Simulation summary

W2CrSi2C5 (P3m1) (on the lattice of W2HfSi2C5) was studied in HSE, where its calculated energy gap equals 0.00 eV.
orthorhombic indium monosulfide was studied in HSE, where its calculated energy gap equals 1.60 eV. When it is measured, the band gap is 2.11 eV (orthorhombic, single crystal, 10 K, optical absorption).
Within GGA-PBEsol, CrVMoTaC2 (P4mm, no. 99) is found to have a calculated energy gap of 0.00 eV.
Within HSE03, Sn3Cu2 (P-3m1, no. 164) is found to have a calculated energy gap of 0.00 eV.
W5Nb3 (Pmm2, no. 25) was studied in N12, where its calculated energy gap equals 0.00 eV.
Within HSE, SnCd (Pm-3m, no. 221) is found to have a calculated energy gap of 0.00 eV.
Within HSE, Sc2NiO (R3m, no. 160) is found to have a calculated energy gap of 0.00 eV.
Within HSE, defect chalcopyrite manganese gallium selenide is found to have a calculated energy gap of 2.27 eV. Experimentally, it has a band gap of 2.67 eV (defective chalcopyrite, single crystal, 0 K, temperature-dependent optical absorption).
Within r2SCANh, LuAP (LuAlO3) (P21/m, no. 11) is found to have a calculated energy gap of 5.57 eV.
Within r²SCAN, Sc2SbAsO6 (R3m, no. 160) ((10-10) plane strained biaxially by +1.6%, remaining dimensions unchanged) is found to have a calculated energy gap of 4.25 eV.
MoTa (Cmmm, no. 65) was studied in DFT-LDA, where its calculated energy gap equals 0.00 eV.
Within r2SCAN+SOC, PbSn2Si5 (P-42m, no. 111) (uniaxial strain ∥ [001]: -2.25%) is found to have a calculated energy gap of 0.00 eV.